First-principles data

crystal	space group	case	method	remark	result	measured
AgCd2GaTe4	I-42m	+1% biaxial strain in the (001) plane	PBEsol	-	calculated smallest direct gap 0.405 eV	-
Ba2SrZn	P4/mmm	-	r²SCAN	-	resistivity from phonons at 300 K (in the basal plane) 51.57 μΩ cm; resistivity from phonons at 300 K (along c) 50.79 μΩ cm; electron-phonon coupling constant λ 0.457; electrons' mean free path at 300 K 5.327 nm	-
MgCdHgSe3	P3m1	-	PBEsol	without LO-TO splitting	top optical phonon 280 cm-1	-
Cd2GaAl2	P2/m	-	PET-OMat-S (machine-learned potential)	without LO-TO splitting	top optical phonon 223 cm-1	-
BaIn2H2	P-3m1	-	PET-OMAD-S (machine-learned potential)	-	elastic constant C44 27.94 GPa; Poisson's ratio (Hill average) 0.179; longitudinal speed of sound in a polycrystal 3.363 km/s; transverse speed of sound in a polycrystal 2.103 km/s; elastic Debye temperature 253.5 K	-
aluminum niobate (AlNbO4)	I41md	under +2.25% shear between [001] and [100]	AM05	-	energy relative to the unstrained cell 1.763 meV/atom; shear stress 2.473 GPa	-
Ru2Si	P-62m	in the Pd2Si lattice	HSE06	-	calculated band gap 0.00 eV	-
BeZn2Te3	Cc	-	r²SCAN	-	static permittivity 9.8	-
Ta2W2Ag	I4/mmm	on the lattice of Ta2W2Ru	PBEsol	-	lowest optical phonon at the zone centre (negative if imaginary) 107.8 cm⁻¹	-
HfPdGe	F-43m	-	PBEsol	-	volume 18.5 Å³/atom	-
PdSn	Cmcm	-	PBEsol	-	volume 18.6 Å³/atom	PdSn (Pnma): volume = 18.74 Å³/atom (diffraction)
LiAgSO4	I-4	-	HSE06	-	energy of formation -1.53 eV/atom	-
2H-WS2	P63/mmc	+1% uniaxial strain along [1-100]	MACE-MPA-0+D3(BJ) (machine-learned potential)	-	volume 18.0 Å³/atom	unstrained WS2 (P63/mmc): volume = 17.68 Å³/atom (diffraction)
Ir7Rh	Fm-3m	-	PET-OMat-S (machine-learned potential)	-	bulk modulus 323 GPa	-
CoIn2	I4/mcm	-	LDA	-	volume 17.6 Å³/atom	CoIn2 (Fddd): volume = 18.46 Å³/atom (diffraction)
SrAg2GeS4	I222	-	PET-OMat-S (machine-learned potential)	-	lowest optical phonon at the zone centre (negative if imaginary) 50.87 cm⁻¹	-